First-principles data

Compound, Symmetry, Case, Method, Theoretical band gap [eV], experiment
LaFe2Ge2, "I4/mmm, tetragonal", -, PBEsol, 0.0, "band gap = 0 eV (a metal, no gap)"
SiGe, "Amm2, orthorhombic", -, HSE06, 1.1, "Si0.5Ge0.5 (alloy, amorphous): optical gap = 1.43 eV (film, hydrogenated a-Si,Ge:H, about 50 at.% Ge, magnetron sputtered, Tauc plot)"
NbS2Cl2, "C2/m, monoclinic", "two-dimensional structure, 2 layers", LDA, 1.4, "bulk NbS2Cl2 (C2/m): band gap = 1.89 eV (single crystal, 298 K, indirect, optical absorption)"
Sn3SSe5, "Cm, monoclinic", -, rev-vdW-DF2, 0.6, "Sn3SSe5 (alloy, P-3m1): optical gap = 1.41 eV (300 K, piezoreflectance)"
Sc2TaNbO8, Cm, -, LDA, 3.2, -
zinc-blende aluminium arsenide, -, "(110) face, 12.2 Å film", PBE0@PBE, 2.3, "bulk AlAs (cubic, F-43m): band gap = 2.16 eV (indirect)"
magnesium silver antimonide (MgAgSb), "F-43m, cubic", "(110) face, 4.6 Å film", r2SCAN, 0.0, bulk MgAgSb (I-4c2): band gap = 0.16 eV (estimate from experiment)
CsHgSbSe3, Cmc21, -, HSE06@PBE, 1.5, CsHgSbSe3 (orthorhombic): band gap = 1.65 eV
CuPt-ordered GaAlAs2, -, "(11-20) face, 10.1 Å film", HSE06@PBE, 1.4, -
Ge2CO2, I-4m2, "sheet, 3 layers", r2SCAN+D3(BJ), 2.1, -
Li2MgPb, P63/mmc, "(0001) surface, 17.3 Å film", PBE, 0.0, -
SnGeSi4, "Imm2, orthorhombic", -, LDA, 0.2, -
alpha-trilithium nitride, -, -, WC, 1.1, band gap = 2.2 eV (300 K)
GeSiO4, "P2_1, monoclinic", "(001) face, 7.0 Å film", HSE06@PBE, 4.9, -
alpha-plumbous oxide, -, "two-dimensional structure, 3 layers", rev-vdW-DF2, 1.7, "bulk PbO (tetragonal alpha-PbO, P4/nmm): band gap = 1.9 eV (optical measurement)"
β-Sn-type indium monoantimonide, -, "(100) face, 8.7 Å film", LDA, 0.0, "bulk InSb (zincblende, F-43m): band gap = 0.17 eV (300 K)"